According to GGA-PBEsol, MoRu5 [P-62m] has a lowest optical phonon at the zone centre (negative if imaginary) of 170.8 cm⁻¹.

According to HSE, Ba2SrSb2 [P-3m1] has a computed band gap of 0.8 eV.

At the PET-OMAD-S (machine-learned potential) level, ordered InAs₀.₈Sb₀.₂ [I4̄m2] (remark: without LO-TO splitting) shows a highest zone-center phonon of 216 cm⁻¹.

According to r2SCAN-L, PtNi₂ [Cmcm] has a magnetic moment of 0.6 μB per atom.

At the GGA-PBEsol level, CoAlO₃ [R3̄] shows a lowest optical phonon at the zone centre (negative if imaginary) of 306.5 cm⁻¹.

According to HSE06+D3(BJ), SbS2 [C2/m] has a volume of 22 Å³ per atom.

At the r²SCAN level, HfMg₅ [Cmmm] shows a density of 3.786 g/cm³, a mean distance to the nearest neighbour of 3.051 Å, a lattice constant a of 4.402 Å, a lattice constant b of 12.98 Å, a lattice constant c of 4.605 Å and a mean distance from the Mg site to its 12 nearest neighbours of 3.146 Å.

According to r²SCAN, Ra₂YBiO₆ [C2/m] (remark: doubtful) has a lowest optical phonon at the zone centre (negative if imaginary) of 56.03 cm⁻¹, a mean electronic relative permittivity of 4.421 and a long-wavelength refractive index (mean over directions) of 2.103.

According to SevenNet-l3i5 (machine-learned potential), TaTi2Mo3Al2 [C2] has a volume of 16 Å³ per atom.

According to r2SCAN+D3(BJ)-ATM, Sn₂HfGeN₄ [Cm] (+3% uniaxial deformation along [010]) has a computed smallest direct gap of 1.882 eV.

According to HSE, SrIrGe₂ [R3̄m] (+2.25% isotropic strain within the (0001) plane) has a computed band gap of 0.0 eV.

At the Stillinger-Weber (force field) level, zinc-blende mercury selenide (-2% isotropic strain within the (110) plane) (remark: without LO-TO splitting) shows a highest zone-center phonon of 221 cm⁻¹. Experiment gives unstrained HgSe (F-43m) a highest zone-centre phonon of 133 cm⁻¹ (90 K, Raman scattering).

At the PBEsol+DMFT level, WC-type NbN [P-6m2] (+4.5% shear strain between [11-20] and [1-100]) shows a largest lasting moment of a d shell in the paramagnet of 0.067 μB, a largest instantaneous moment of a d shell of 1.566 μB and a mass enhancement of the quasiparticles of 1.069.

At the HSEsol level, CuAgHgSiSeTe₃ [P1] shows a computed band gap of 0.6 eV.

At the HISS level, Nb₅Co [P2/m] shows a volume of 16 Å³ per atom.

At the WC level, Cs₂TeBr₄I₂ [I4/mmm] (remark: doubtful: it includes the strain energy of another functional's geometry) shows a formation energy of -1.2 eV per atom.

At the r²SCAN level, YCoAl₂ [Cmcm] shows a volume of 18 Å³ per atom.

At the GGA-PBEsol level, TiTaHfAl₅ [P4/mmm] (remark: without LO-TO splitting) shows a highest zone-center phonon of 315 cm⁻¹.

According to WC, Zn₂InSb₂ [P3̄m1] has a density of states within about 0.2 eV of the Fermi level of 0.326 states/eV per atom.

According to HSE06+D3(BJ), CuC2NH2Br [P-1] (-1.2% biaxial strain in the (010) plane) has a computed band gap of 2.2 eV.

According to r2SCAN+D3(BJ), 2H-tungsten disulfide (shear strain of +2.25% between the [0001] and [11̄00] directions) has an energy relative to the unstrained cell of 0.475 meV/atom and a shear stress of 0.370 GPa.

According to GGA-PBEsol, SrFe₂C₂ [I4/mmm] has a volume of 12 Å³ per atom.

At the HSE level, BeZn₃O₄ [I4̄2m] (pressurized to 7.5 GPa) shows a computed band gap of 3.5 eV.

At the r²SCAN level, SnHg₃Se₂Te₂ [Fmm2] (cell parameters taken from SnPb₃Se₂Te₂) shows a density of states within about 0.2 eV of the Fermi level of 0.286 states/eV per atom.